[r²SCAN] BiNiO(AsO4) [No. 2]: mean atomic volume = 13 Å³ per atom; vs measured: volume 12.98 Å³/atom (diffraction)